Q: What does DFT (r2SCAN) give for CaO3 (#41) (+1.5% equibiaxial strain in (001)) (remark: without LO-TO splitting)?
A: The top optical phonon is 931 cm-1.

Task: estimate the DFT (LDA) result for 1T-ZrTe2 (+3% strain applied along the [1-100] axis) (remark: without LO-TO splitting).
Answer: top optical phonon 219 cm-1

Q: What does DFT (r2SCAN) give for ZnRbCsS (#216) (remark: without LO-TO splitting)?
A: The top optical phonon is 108 cm-1.

Q: What does DFT (r2SCAN) give for chalcopyrite CuBSe2 (-4.5% equibiaxial strain in (100)) (remark: without LO-TO splitting)?
A: The top optical phonon is 619 cm-1.

Q: What does DFT (r2SCAN) give for KRbCu2ZrTe4 (P2) (remark: without LO-TO splitting)?
A: The top optical phonon is 246 cm-1.

Q: What does DFT (r2SCAN) give for Ga2In2Sb3As (#156) (-1.5% equibiaxial strain in (0001)) (remark: without LO-TO splitting)?
A: The top optical phonon is 220 cm-1.

Q: What does hybrid DFT (HSE06) give for Al2Ga2N3Sb (#35) (remark: without LO-TO splitting)?
A: The top optical phonon is 541 cm-1.

Task: estimate the hybrid DFT (HSE06) result for YCl (R-3m) (remark: without LO-TO splitting).
Answer: top optical phonon 263 cm-1

Task: estimate the DFT (PBEsol) result for In2MgSe4 (#121) (+1.6% equibiaxial strain in (110)) (remark: without LO-TO splitting).
Answer: top optical phonon 273 cm-1

Task: estimate the HISS result for CoGe2 (#225) (remark: without LO-TO splitting).
Answer: top optical phonon 249 cm-1

Task: estimate the DFT (PBEsol) result for Sn2Nb2O7 (C2/m) (remark: without LO-TO splitting).
Answer: top optical phonon 807 cm-1

Task: estimate the DFT (r2SCAN) result for MgHg4STe4 (Imm2) (-2% uniaxial strain along [001]) (remark: without LO-TO splitting).
Answer: top optical phonon 309 cm-1

Q: What does DFT (r2SCAN) give for CuHfSc2 (#123) (+1% strain applied along the [001] axis) (remark: without LO-TO splitting)?
A: The top optical phonon is 184 cm-1.

Q: What does DFT (PBEsol) give for GaIn2AgF6 (#164) (remark: without LO-TO splitting)?
A: The top optical phonon is 483 cm-1.

Q: What does rigid-ion Morse (force field) give for BaSr2MgSi2O8 (P-3m1) (remark: without LO-TO splitting)?
A: The top optical phonon is 935 cm-1.

Task: estimate the DFT (r2SCAN) result for ferroelectric orthorhombic HfO2 (-3% strain applied along the [001] axis) (remark: without LO-TO splitting).
Answer: top optical phonon 755 cm-1
As measured, unstrained HfO2 (P21/c) has a highest zone-centre phonon of 773 cm⁻¹ (Raman scattering).